Computed values

- C2 Mo1 Ta1 [P6̄m2], neutral Ta vacancy defect, 36-atom cell, from the pure elements: PBEsol formation energy 4.98 eV
- A-type scandium oxide: PBEsol formation energy -3.53 eV/atom; vs observed: Sc2O3 (C-type (bcc), Ia-3): formation enthalpy = -1909 kJ/mol (298.15 K)
- Bi1 Na3 O4 [P2/c]: HSE06 (remark: doubtful) calculated width of the largest electronic gap close to EF 2.545 eV; vs observed: band gap = 2.61 eV (monoclinic, powder)
- Au3Cu5Sn8 [P2/m], Pb substituting for Sn (site 3 of 4), 1 in 16: r²SCAN+rVV10 (remark: doubtful: it includes the strain energy of another functional's geometry) substitutional energy 0.29 eV
- Ru5Pt [Pmmn], (010) surface, 12.9 Å film: PBEsol WF 5.29 eV
- C1 Ge1 Mg1 Se1 [Pmm2]: PBE+D3 (remark: doubtful: the gap is so narrow that the bands may be inverted) harmonic average of the effective mass of holes over crystal directions 0.591 m0
- Br1 P1 Zn2 [R3m], two-dimensional (2D) nanosheet, 1 layer: PBE+D2 (remark: doubtful) E_vac − E_VBM 4.10 eV
- (0 1 0) Ge3 S1 Se1 Te1 surface [Cm], 8.0 Å film: PBE mean distance to the closest neighbouring atom 2.553 Å, slab thickness d between the centres of the outermost atoms 6.662 Å, minimum atomic pair distance r_min 2.343 Å
- Pa3 Sb4 [I4̄3d]: r²SCAN lattice parameter along the a axis 9.145 Å
- Cd1 Se1 Te1 Zn1 [P3m1]: HSE06@PBE calculated bandgap 1.38 eV
- ScGaO3 [C2/m], (100) surface, 6.3 Å film: PBEsol EA 3.01 eV
- marcasite iron disulfide, Co dopant on a Fe site, 1 in 8: LDA (remark: doubtful) calculated width of the largest electronic gap close to EF 0.589 eV
- Ga2AlP2As [Imm2], (010) surface, 5.9 Å film: PBE calculated Eg^dir 0.629 eV
- TaTiAl8 [P2/m], Ga substituting for Al (site 1 of 4), 1 in 32: PBE electronic density of states near the Fermi level (within about 0.4 eV) 0.534 states/eV per atom
- Bi4 S9 Sb2, two-dimensional (2D) nanosheet: LAK EA 4.87 eV
- Cd1 S2 Se2 Zn3 [Pm]: PET-OMat-S (machine-learned potential) bulk modulus 57 GPa